formula & space group & system & observed & functional & remark & result \\
\hline
Al2 As3 Ga1 & No. 156 & - & - & GFN1-xTB (tight binding) & without LO-TO splitting & maximum zone-center phonon frequency (no LO-TO splitting) 349 cm⁻¹ \\
As1 Ba1 Cl1 Mn1 & No. 8 & biaxially strained by +3.6% in the (001) plane & - & vdW-DF-C09 & - & average volume per atom 28.7 Å³ per atom \\
2H-CuGaO2 & P63/mmc & +3% biaxial strain in the (0001) plane, other dimensions held & - & PBEsol & doubtful & m$_h$* (harmonic average over directions) 3.594 m0 \\
GaS & - & sheet, +1% uniaxial strain in its plane, at right angles to a shortest lattice vector & - & r2SCAN & - & electron affinity 3.77 eV \\
SrZrO3 & Imma & -1.6% biaxial strain in the (001) plane & - & PBE & - & theoretical E$_g$ (direct) 3.656 eV \\
Sn1 Te8 W1 & No. 89 & - & - & PBEsol & - & average volume per atom 32.5 Å³ per atom \\
Hg1 Se2 Zn1 & No. 156 & - & - & r2SCAN & doubtful: the gap is so narrow that the bands may be crossed or inverted & theoretical VBM–CBM gap 0.08 eV \\
fluorite-type CoSi2 & Fm-3m & - & - & PBEsol & - & average DOS within approximately ±0.2 eV of the Fermi level 0.348 states/eV per atom; mean magnitude of the group velocity on the Fermi surface 7.451 10⁵ m/s \\
Ba3 Ir1 Mn2 O9 & No. 160 & - & - & PBEsol & - & heat of formation -2.14 eV atom⁻¹ \\
Cd3 Hg3 P4 & No. 111 & - & - & PBE & - & theoretical VBM–CBM gap 0.00 eV \\
Hf1 O4 Si1 & No. 216 & - & Hf1 O4 Si1 (I41/amd): Young's modulus 297 GPa (powder, nanoindentation) & PBEsol & - & G$_H$ 22.20 GPa; Young's modulus E in the Hill approximation 62.51 GPa; elastic tensor component C$_{11}$ 132.4 GPa; elastic tensor component C$_{12}$ 103.0 GPa; elastic tensor component C$_{44}$ 29.26 GPa \\
Ca1 La2 O6 Ti1 & No. 14 & - & - & MACE-MPA-0 (machine-learned potential) & - & B$_0$ 139 GPa \\
Sn2Ge2Se5S3 & - & sheet, +2.4% biaxial strain in its plane & - & PBE & doubtful & E$_{vac}$ − E$_{VBM}$ 6.07 eV \\
Sn2SSe & - & sheet & - & PBE & - & m$_h$* (harmonic average over directions) 0.337 m0; average in-plane Young's modulus Y$_{2D}$ 25.84 N/m \\
Ge1 O8 Si2 Zr1 & No. 44 & - & - & PBE & - & m$_h$* (harmonic average over directions) 1.688 m0 \\
S4 Sn1 Zr1 & - & sheet, uniaxial ΔL/L$_0$ = +1.6% along the in-plane direction orthogonal to a shortest lattice vector & - & PBEsol & - & wavenumber of the lowest-lying optical phonon at the Brillouin zone centre (negative if imaginary) 27.52 cm⁻¹ \\